DFT results

Formula; Symmetry; Case; Method; Remark; Result; experiment
TmHg; Pm-3m, #221; -; GGA-PBEsol; -; net spin moment 0.63 μB/atom; -
half-Heusler ScNiBi; F-43m, #216; -; SevenNet-0 (machine-learned potential); -; frequency of the lowest Γ-point optical mode (negative values denote imaginary frequencies) 139.2 cm^-1; -
MnCoB3; Cmcm, #63; -; GGA-PBE; -; cell volume per atom 7.7 Å3/atom; -
GaN; P-6m2, #187; -; rev-vdW-DF2; without LO-TO splitting; highest phonon wavenumber at q = 0 (without LO–TO splitting) 712 cm^-1; GaN (F-43m): highest zone-centre phonon 552 cm⁻¹
Ta2WN3; P-6, #174; -2.25% uniaxial strain along [0001], other dimensions held; PET-OMAD-S (machine-learned potential); -; "E(ε) − E(0) 11.74 meV/atom; uniaxial stress (tension positive) -15.50 GPa"; -
Cs2AgYI6; P4/mmm; -; GGA-PBEsol; -; cell volume per atom 42.9 Å3/atom; -
VS2; P-3m1, #164; -; r2SCAN+rVV10; without LO-TO splitting; highest phonon wavenumber at q = 0 (without LO–TO splitting) 449 cm^-1; highest zone-centre phonon 390 cm⁻¹ (powder, 5 K, far-infrared absorption in a CsI pellet)
rhombohedral Al4C3; -; +2% uniaxial strain along [0001]; GGA-PBEsol; -; cell volume per atom 11.7 Å3/atom; unstrained Al4C3 (R-3m): volume 11.42 Å³/atom (diffraction)
W2CrOsO12; Imm2; -; GGA-PBEsol; -; cell volume per atom 13.2 Å3/atom; -
CaZrO3; Cm, #8; -1.6% biaxial strain in the (010) plane; MACE-MPA-0 (machine-learned potential); -; "E(ε) − E(0) 3.827 meV/atom; mean biaxial stress (tension positive) -3.120 GPa"; -
W2NiCuAl4; P4/mmm, #123; -0.8% biaxial strain in the (001) plane; GGA-PBEsol; -; "near-Fermi-level density of states (DOS, window half-width ≈ 0.2 eV) 0.921 states/eV per atom; E(ε) − E(0) 1.424 meV/atom; mean biaxial stress (tension positive) -1.750 GPa"; -
CdMnTe2; Cm, #8; -0.75% uniaxial strain along [010]; PW91; -; net spin moment 0.00 μB/atom; -
ordered W0.5Mo0.5Se2; -; 2D sheet, +3% biaxial strain in its plane; r²SCAN; -; electron affinity χ 4.33 eV; -
AlB2-type ZrB2; P6/mmm, #191; +2.4% uniaxial strain along [11-20]; PET-OMat-S (machine-learned potential); -; cell volume per atom 10.5 Å3/atom; unstrained ZrB2 (P6/mmm): volume 10.18 Å³/atom (diffraction)
HfMo2WN2; P4mm; -; LAK; -; near-Fermi-level density of states (DOS, window half-width ≈ 0.2 eV) 0.325 states/eV per atom; -
TiSiO4; C2, #5; +1% biaxial strain in the (001) plane; CHGNet 0.3.0 (machine-learned potential); -; "E(ε) − E(0) 1.520 meV/atom; mean biaxial stress (tension positive) 1.172 GPa"; -
Cs2Se; -; 2D sheet; GGA-PBE; -; ionization energy 2.37 eV; -
ordered In0.5Ga0.5N; Cm, #8; -1% uniaxial strain along [001]; SevenNet-l3i5 (machine-learned potential); -; "E(ε) − E(0) 0.715 meV/atom; uniaxial stress (tension positive) -1.645 GPa"; -
TaW6; Fmmm, #69; -1% biaxial strain in the (010) plane; GGA-PBE; -; "near-Fermi-level density of states (DOS, window half-width ≈ 0.2 eV) 0.395 states/eV per atom; E(ε) − E(0) 5.742 meV/atom; mean biaxial stress (tension positive) -5.273 GPa"; -
CaSbCl; Fmmm, #69; -; PET-MAD-S 1.6 (machine-learned potential); without LO-TO splitting; highest phonon wavenumber at q = 0 (without LO–TO splitting) 258 cm^-1; -
Hf2Ta3C5; C2/m; -2% uniaxial strain along [010]; GGA-PBE; -; "maximum first-shell Hf–neighbour separation r_max 2.312 Å; average transverse strain 0.308 %"; -
CdZn2O3; P3m1, #156; -; LDA; doubtful: the gap is so narrow that the bands may be crossed or inverted; calculated band gap Eg 0.02 eV; -
orthorhombic BaCl2; -; -; PET-OMat-S (machine-learned potential); -; cell volume per atom 30.8 Å3/atom; volume 29.24 Å³/atom (diffraction)
GeC; Imm2, #44; -; rev-vdW-DF2; -; formation energy per atom 0.76 eV atom⁻¹; -
Hf3Ta2S6Se4; P3m1; -; PBE+D3(BJ); -; cell volume per atom 21.3 Å3/atom; -
MgScPtSi; P6_3mc, #186; -1.5% uniaxial strain along [1-100]; PET-MAD-S 1.6 (machine-learned potential); -; "E(ε) − E(0) 1.916 meV/atom; uniaxial stress (tension positive) -2.357 GPa"; -
TiTaGe2Si2; C2, #5; -; LAK; -; near-Fermi-level density of states (DOS, window half-width ≈ 0.2 eV) 0.256 states/eV per atom; -
TiWSi4; Amm2, #38; -; PW91; -; near-Fermi-level density of states (DOS, window half-width ≈ 0.2 eV) 0.557 states/eV per atom; -
SnWO5; Pmn21; -; MACE-MPA-0 (machine-learned potential); without LO-TO splitting; highest phonon wavenumber at q = 0 (without LO–TO splitting) 857 cm^-1; -
Fe2PtNi; Pmm2, #25; -; GGA-PBEsol; -; formation energy per atom -0.09 eV atom⁻¹; -
HfZr2N3; P-3m1, #164; -; GGA-PBEsol; -; near-Fermi-level density of states (DOS, window half-width ≈ 0.2 eV) 0.303 states/eV per atom; -
MoCrO6; Amm2, #38; -; rev-vdW-DF2; -; formation energy per atom -1.86 eV atom⁻¹; -